* InS in I4/mcm: revPBE theoretical bandgap energy 0.27 eV [experimental value: InS (orthorhombic, Pnnm): band gap = 1.9 eV]
* NaLiTa2O6 in R3: PBE0@PBE theoretical bandgap energy 5.86 eV
* ScGaN2 in R-3m, on the lattice of ScInN2: GW (G0W0 from PBEsol) theoretical bandgap energy 2.57 eV
* ordered Cd$_{0.6}$Zn$_{0.4}$S$_{0.6}$Se$_{0.4}$ in R3m, [1-100] axis strained uniaxially by -1.5%: mBJ theoretical bandgap energy 2.58 eV
* NbOTe in Pmn2$_{1}$, at p = 10 GPa: rSCAN theoretical bandgap energy 0.00 eV
* WMoCu₅Ir in Amm2: WC theoretical bandgap energy 0.00 eV
* ordered GaAs$_{0.5}$Sb$_{0.5}$ in Pmc2$_{1}$, under uniaxial strain of +2% in the [100] direction, other dimensions fixed: mBJ theoretical bandgap energy 0.49 eV [experimental value: unstrained GaAs0.5Sb0.5 (alloy, F-43m): band gap = 0.81 eV]
* marcasite-type FeP$_{2}$: DFT-PBEsol theoretical bandgap energy 0.41 eV [experimental value: band gap = 0.37 eV]
* Ba$_{2}$TiPbO$_{6}$ in Fm-3m, (001) biaxial strain, ε = -3.6%: DFT-HSE06 theoretical bandgap energy 3.43 eV
* ordered In$_{0.5}$Ga$_{0.5}$AlO$_{3}$ in R3, (0001) biaxial strain, ε = +1.6%: HSE06@PBE theoretical bandgap energy 4.24 eV
* TiRuO$_{4}$ in P-42$_{1}$m: AM05 theoretical bandgap energy 0.00 eV
* ordered Mg$_{0.5}$Zn$_{0.5}$SnO$_{3}$ in R3, (0001) biaxial strain, ε = +3.6%: HSE06@PBE theoretical bandgap energy 3.22 eV
* ReMoS$_{4}$ in P-3m1: DFT-PBE theoretical bandgap energy 0.00 eV
* ordered Cd$_{0.25}$Zn$_{0.75}$O in P3m1: HSE06@PBE theoretical bandgap energy 1.65 eV [experimental value: Cd0.25Zn0.75O (alloy, P63mc): band gap = 2.46 eV (film, near-band-edge luminescence)]
* CrGaS$_{2}$Br$_{2}$ in Pmm2: DFT (LDA) theoretical bandgap energy 0.21 eV
* Ba5Bi3 in P63/mcm, +1% uniaxial strain along [1-100]: DFT-PBEsol theoretical bandgap energy 0.00 eV
* cubic Laves phase NaAu$_{2}$, (001) biaxial strain, ε = -1.5%: DFT-r2SCAN theoretical bandgap energy 0.00 eV
* ZrTiSn2S8 in C2/m, -3.6% biaxial strain in the (001) plane, other dimensions held: HSE03 theoretical bandgap energy 0.73 eV
* ordered In$_{2.5}$Ga$_{0.5}$N$_{2}$As in P31m: DFT-PBE theoretical bandgap energy 0.00 eV
* Hg$_{6}$SeTe$_{5}$ in Cmmm: DFT-HSE06 theoretical bandgap energy 0.00 eV
* KScZr2O6 in Amm2: DFT-PBE theoretical bandgap energy 3.39 eV
* ordered MnP$_{0.5}$As$_{0.5}$ in Pmc2$_{1}$, biaxially strained by +1.5% in the (001) plane, cell otherwise fixed: DFT-PBE theoretical bandgap energy 0.00 eV
* Sn3Ge7 in R3m, +1.5% biaxial strain in the (0001) plane: DFT-PBEsol theoretical bandgap energy 0.00 eV
* AgCrZrSe$_{4}$ in P2/m: DFT-PBE (remark: doubtful: the gap is so narrow that the bands may be crossed or inverted) theoretical bandgap energy 0.09 eV